Simulation summary

[DFT-HSE06] hexagonal B2 Se1 Sn4 Te1 (P-6m2), with the lattice vectors of Sn4C2TeSe: theoretical band gap = 0.00 eV
[LC-ωPBE] monoclinic As3 Ga6 P2 Sb1 (Cm), [001] axis strained uniaxially by +1%: theoretical band gap = 5.05 eV
[ωB97X] orthorhombic As1 Ga2 Sb1 (Amm2): theoretical band gap = 4.34 eV [measured: GaAs0.5Sb0.5 (alloy, F-43m): band gap 0.81 eV]
[DFT-r2SCAN] antifluorite Mg2Ge, [001] axis strained uniaxially by +1%: theoretical band gap = 0.40 eV [measured: unstrained Mg2Ge (antifluorite, Fm-3m): band gap 0.54 eV (298 K)]
[DFT-HSE06] β-PbO2 (P42/mnm), +1.5% shear strain between [001] and [110]: theoretical band gap = 0.00 eV [measured: unstrained PbO2 (β, P42/mnm): optical gap 1.7 eV]
[vdW-DF2] Ga2SeS (Cm), -2% uniaxial strain along [100]: theoretical band gap = 1.19 eV
[DFT-r2SCAN] hexagonal Cu1 Ge1 La1 (P-6m2), +1.5% (0001) biaxial strain: theoretical band gap = 0.00 eV
[GW (G₀W₀@HSE06)] cubic Hf1 O6 Pb2 Zr1 (Fm-3m), with the lattice vectors of Pb2HfTiO6: theoretical band gap = 3.38 eV
[HSEsol+SOC] orthorhombic C4H10NO5Re (Pca21), at p = 0.5 GPa: theoretical band gap = 5.25 eV
[WC] Cr3Si (Pm-3n): theoretical band gap = 0.00 eV [measured: band gap 0 eV (A15, metallic, no gap)]
[r2SCAN+D3(BJ)] trigonal Hg1 O1 (P3221), -1.5% (10-10) biaxial strain: theoretical band gap = 1.34 eV [measured: unstrained Hg1 O1 (Pnma): band gap 2.2 eV (at an unstated temperature)]
[DFT-HSE06] monoclinic Co4 Fe1 Ni8 (C2/m), at p = 4 GPa: theoretical band gap = 0.00 eV
[DFT-PBEsol] tetragonal Cu2CdGeSe4, +2% (001) biaxial strain: theoretical band gap = 0.00 eV [measured: unstrained Cu2CdGeSe4 (tetragonal stannite, I-42m): band gap 1.2 eV (single crystal, 300 K, optical absorption)]
[GAM] hexagonal Ni7 Sn1 (P-6m2): theoretical band gap = 0.00 eV
[DFT-PBEsol] tetragonal Al1 Co2 Ta2 (P4/mbm): theoretical band gap = 0.00 eV
[DFT-PBEsol] Ti6MoFe (I4/mmm), +0.75% uniaxial strain along [001]: theoretical band gap = 0.00 eV
[DFT-PBEsol] tetragonal Mn1 Pd2 Pt1 (P4/mmm): theoretical band gap = 0.00 eV
[MVS] V2PdAuNi8 (P-4m2): theoretical band gap = 0.00 eV
[DD-RSH-CAM] monoclinic B2 H12 N2 Si2 (P21/c): theoretical band gap = 6.94 eV
[HISS+SOC] monoclinic Co1 Ge2 Ir2 Pt1 Si6 (Pm), -3% (001) biaxial strain: theoretical band gap = 0.00 eV
[DFT-HSE06] Ca2Ge4Se3S3 (P2/m): theoretical band gap = 1.23 eV
[AM05] trigonal Ge1 Si1 (P-3m1): theoretical band gap = 0.50 eV [measured: Si0.5Ge0.5 (alloy, amorphous): optical gap 1.45 eV (film, hydrogenated a-Si,Ge:H, about 50 at.% Ge, glow discharge, Tauc plot)]
[DFT-HSE06] Nb5Si3 (I4/mcm), at 4 GPa: theoretical band gap = 0.00 eV [measured: Nb5Si3 (I4/mcm) at ambient pressure: band gap 0 eV (metallic, no gap)]
[PBE0] monoclinic Cl6 Ge2 Pb1 (C2/m), -3% axial strain along [100] at fixed cross-section: theoretical band gap = 4.43 eV